BaMgBiBr (space group No. 164) | r²SCAN+rVV10 | cell volume per atom: 36.5 Å³ per atom
Ba$_{3}$Fe$_{4}$Ni$_{2}$Sb$_{6}$ (space group No. 12) | the learned potential PET-OMATPES, at its own relaxed structure and not DFT's | V$_{0}$ (MLIP-relaxed structure): 24.45 Å³ per atom | MLIP formation energy (MLIP-relaxed structures): -0.421 eV per atom | MLIP energy above competing phases (MLIP-relaxed structures): 183 meV/atom
BIBO (BiB$_{3}$O$_{6}$) | G₀W₀@r²SCAN, before the exciton | calculated G0W0 band gap without excitonic effects: 6.38 eV
NpNi$_{2}$ (space group No. 227) | DFT-r2SCAN | cell volume per atom: 14.9 Å³ per atom; vs measured: volume 14.90 Å³/atom (diffraction)
NaLi$_{3}$Cl$_{4}$ (space group No. 221) | PBE0 | net magnetic moment μ: 0.00 μB per atom
Sr2CoAlO5 (space group Cc) | DFT-r2SCAN | max. atomic moment: 2.73 μ_B | saturation magnetization: 0.00 T | energy gain of the FM state over the most stable alternative spin configuration: -101.2 meV per magnetic atom
LuBrF$_{2}$ (space group No. 59) | HSE06+D3 | E$_{f}$: -3.41 eV per atom
α-SrTa$_{2}$O$_{6}$ | DFT-r2SCAN | net magnetic moment μ: 0.00 μB per atom
MnNi$_{4}$Al (space group No. 63), transition: Curie | PBE linear response, mean field | mean-field Curie temperature from linear-response theory: 718 K
LiNbIrIn (space group No. 216) | DFT-r2SCAN | bulk modulus B$_{0}$: 167 GPa
YCu$_{2}$O$_{4}$ (space group No. 15), element: Li | DFT-r2SCAN | average Li binding energy at interstitial sites: 1.78 eV per atom | average open-circuit voltage (OCV) for Li insertion: 1.78 V | relative volume change on filling with lithium: 29.7 % | energy of the Li-filled structure relative to competing phases: 150 meV/atom
Zr$_{3}$Te$_{3}$S$_{2}$ (space group No. 166) | DFT-r2SCAN | cell volume per atom: 26.6 Å³ per atom